tetragonal Ba5Sn3O (space group I4/mcm)
functional: r²SCAN+rVV10
largest atomic moment: 0.17 μB
magnetisation: 0.06 T
size of the spin polarisation at Fermi level: 44 %
lead of parallel spins over the best other order: 17 meV per magnetic atom

hexagonal GdY2In3O9 (space group P63cm)
functional: DFT-r2SCAN
remark: the magnetic order is undecided
largest atomic moment: 6.86 μB
magnetisation: 0.38 T
lead of parallel spins over the best other order: 0.0 meV per magnetic atom

monoclinic Zr2FeSi2 (space group C2/m)
functional: DFT-r2SCAN
largest atomic moment: 1.89 μB
magnetisation: 0.00 T
size of the spin polarisation at Fermi level: 0.00 %
lead of parallel spins over the best other order: -73 meV per magnetic atom

2H-vanadium diselenide
functional: rev-vdW-DF2
remark: the magnetic order is undecided
largest atomic moment: 0.80 μB
magnetisation: 0.17 T
size of the spin polarisation at Fermi level: 39 %
lead of parallel spins over the best other order: 1 meV per magnetic atom

triclinic Bi16AuZr15O56 (space group P1)
functional: DFT-r2SCAN
remark: the magnetic order is undecided
largest atomic moment: 0.24 μB
magnetisation: 0.01 T

InGa6TcSi8O28 (space group P1)
functional: DFT-r2SCAN
largest atomic moment: 2.32 μB
magnetisation: 0.09 T

triclinic Ag2BiCuAl4O12 (space group P-1)
functional: DFT-r2SCAN
remark: the magnetic order is undecided
largest atomic moment: 1.03 μB
magnetisation: 0.12 T
lead of parallel spins over the best other order: 0.0 meV per magnetic atom

tetragonal chromium tantalate (space group I41md)
functional: PBE0
largest atomic moment: 2.46 μB
magnetisation: 0.00 T
lead of parallel spins over the best other order: -1 meV per magnetic atom

hexagonal FeCr7N16 (space group P-6m2)
functional: r²SCANh
largest atomic moment: 1.70 μB
magnetisation: 0.12 T

Sc5Ta3B4C6 (space group P3m1)
functional: DFT-r2SCAN
remark: the magnetic order is undecided
largest atomic moment: 0.22 μB
magnetisation: 0.02 T
size of the spin polarisation at Fermi level: 26 %
lead of parallel spins over the best other order: 0.0 meV per magnetic atom

tetragonal Y16CuSi11 (space group P-4)
functional: DFT-r2SCAN
remark: the magnetic order is undecided
largest atomic moment: 0.11 μB
magnetisation: 0.03 T
size of the spin polarisation at Fermi level: 36 %

tetragonal TaMoO4 (space group I41md)
functional: DFT-r2SCAN
largest atomic moment: 1.53 μB
magnetisation: 0.00 T
lead of parallel spins over the best other order: -46 meV per magnetic atom

tetragonal MoZn4In8Sn3Sb16 (space group P-4m2)
functional: r²SCAN+rVV10
largest atomic moment: 1.60 μB
magnetisation: 0.00 T
lead of parallel spins over the best other order: -7 meV per magnetic atom

tetragonal ScTiNi2Pt4 (space group I4/mmm)
functional: DFT-r2SCAN
largest atomic moment: 0.30 μB
magnetisation: 0.05 T
size of the spin polarisation at Fermi level: 71 %
lead of parallel spins over the best other order: 8 meV per magnetic atom

monoclinic Na4Ni5Nb2O12 (space group P2)
functional: r²SCAN+U
largest atomic moment: 1.70 μB
magnetisation: 0.00 T
lead of parallel spins over the best other order: -14 meV per magnetic atom

tetragonal SrYSb (space group P4/nmm)
functional: r²SCAN+rVV10
remark: the magnetic order is undecided
largest atomic moment: 0.51 μB
magnetisation: 0.14 T
size of the spin polarisation at Fermi level: 67 %
lead of parallel spins over the best other order: 0.0 meV per magnetic atom

orthorhombic MgNi2O4 (space group Imma)
functional: r²SCANh
largest atomic moment: 1.65 μB
magnetisation: 0.00 T
lead of parallel spins over the best other order: -125 meV per magnetic atom

orthorhombic SrCu10MnSb4S13 (space group Fmm2)
functional: DFT-HSE06
largest atomic moment: 4.26 μB
magnetisation: 0.10 T

monoclinic Bi24Cu7FeO48 (space group C2)
functional: r²SCAN+U
remark: the magnetic order is undecided
largest atomic moment: 2.58 μB
magnetisation: 0.03 T
lead of parallel spins over the best other order: 0.0 meV per magnetic atom

trigonal Ta3V10S25 (space group P-3m1)
functional: DFT-r2SCAN
largest atomic moment: 1.73 μB
magnetisation: 0.19 T
size of the spin polarisation at Fermi level: 100 %
lead of parallel spins over the best other order: -21 meV per magnetic atom

monoclinic CaTi3O5 (space group P21/m)
functional: r²SCAN+U
largest atomic moment: 0.89 μB
magnetisation: 0.00 T
lead of parallel spins over the best other order: -143 meV per magnetic atom

Ba4Te3 (space group I-43d)
functional: r²SCAN+rVV10
largest atomic moment: 0.15 μB
magnetisation: 0.08 T
size of the spin polarisation at Fermi level: 77 %
lead of parallel spins over the best other order: 14 meV per magnetic atom

trigonal In5Os(BO3)6 (space group P-3)
functional: DFT-r2SCAN
remark: the magnetic order is undecided
largest atomic moment: 0.57 μB
magnetisation: 0.04 T
lead of parallel spins over the best other order: 0.0 meV per magnetic atom

monoclinic LiV2Mo2O8(AsO4) (space group P21/c)
functional: r²SCAN+rVV10
largest atomic moment: 1.41 μB
magnetisation: 0.00 T
lead of parallel spins over the best other order: -5 meV per magnetic atom

tetragonal NaLi2Sc4Mo5Co2 (space group P4/mmm)
functional: DFT-r2SCAN
remark: the magnetic order is undecided
largest atomic moment: 1.24 μB
magnetisation: 0.03 T
size of the spin polarisation at Fermi level: 3 %
lead of parallel spins over the best other order: 0.6 meV per magnetic atom

triclinic RbBa16V7I48 (space group P-1)
functional: r²SCAN+U+rVV10
remark: the magnetic order is undecided
largest atomic moment: 2.66 μB
magnetisation: 0.08 T
size of the spin polarisation at Fermi level: 100 %
lead of parallel spins over the best other order: 1 meV per magnetic atom

MnWO4 (space group C2/m)
functional: r²SCAN+U
largest atomic moment: 4.19 μB
magnetisation: 0.00 T
lead of parallel spins over the best other order: -3 meV per magnetic atom
measured: MnWO4 (wolframite, monoclinic P2/c): ordered moment 4.5 μB (for Mn, 9 K, neutron diffraction)

rhombohedral MgNiPt3O8 (space group R-3m)
functional: r²SCAN+U
largest atomic moment: 1.73 μB
magnetisation: 0.00 T
lead of parallel spins over the best other order: -5 meV per magnetic atom

triclinic SrLa15Ni8O24F16 (space group P1)
functional: r²SCAN+U
remark: the magnetic order is undecided
largest atomic moment: 1.68 μB
magnetisation: 0.10 T
lead of parallel spins over the best other order: -13 meV per magnetic atom

triclinic EuHf6WO16 (space group P1)
functional: DFT-r2SCAN
remark: the magnetic order is undecided
largest atomic moment: 6.39 μB
magnetisation: 0.28 T
lead of parallel spins over the best other order: 0.0 meV per magnetic atom

trigonal Lu6Hf2WC8 (space group P-31m)
functional: DFT-r2SCAN
largest atomic moment: 0.03 μB
magnetisation: 0.04 T
size of the spin polarisation at Fermi level: 23 %

Cu8Cd7PdAl8S24 (space group P1)
functional: r²SCANh
largest atomic moment: 0.77 μB
magnetisation: 0.02 T